Computed values

r2SCAN+D3(BJ) predicts that tetragonal lanthanum rhodium antimonide LaRhSb$_2$ in P4/nmm has a mean atomic volume of 24.8 Å3/atom. PBEsol predicts that triclinic Ru-Co-Ag compound Ru$_3$Co$_4$Ag in P1 has a mean atomic volume of 12.4 Å3/atom. HSE06 predicts that orthorhombic Ti-Ni-Pd compound Ti$_2$NiPd in Cmmm has a mean atomic volume of 14.2 Å3/atom. HSE06 gives monoclinic Sr$_2$ZnPAs in P2$_1$/m a mean atomic volume of 28.1 Å3/atom. r²SCAN gives hexagonal V$_4$C$_2$PS in P-6m2 a mean atomic volume of 11.1 Å3/atom. r²SCAN gives W3MoC4 in P-6m2 a mean atomic volume of 10.4 Å3/atom. r²SCAN gives tetragonal lithium gallium sulfide LiGaS$_2$ in I-42d a mean atomic volume of 20.2 Å3/atom. Measurements on LiGaS2 (Pna21) find a volume of 19.90 Å³/atom (diffraction). r²SCAN gives orthorhombic Pb$_5$S$_2$Se$_3$ in Immm a mean atomic volume of 28.3 Å3/atom. PET-MAD-S 1.6 (machine-learned potential) predicts that trigonal Fr$_3$HF$_2$ in P-3m1 has a mean atomic volume of 30.5 Å3/atom. PET-OMat-S (machine-learned potential) predicts that hexagonal Ta-V-Fe compound Ta$_2$VFe$_3$ in P6$_3$/mmc has a mean atomic volume of 13.3 Å3/atom. HSE06 predicts that orthorhombic CdSnPAs in I2$_1$2$_1$2$_1$ has a mean atomic volume of 26.9 Å3/atom. PBEsol gives tetragonal Hf-Ta-Ir compound HfTa$_4$Ir$_5$ in P4/mmm a mean atomic volume of 15.8 Å3/atom.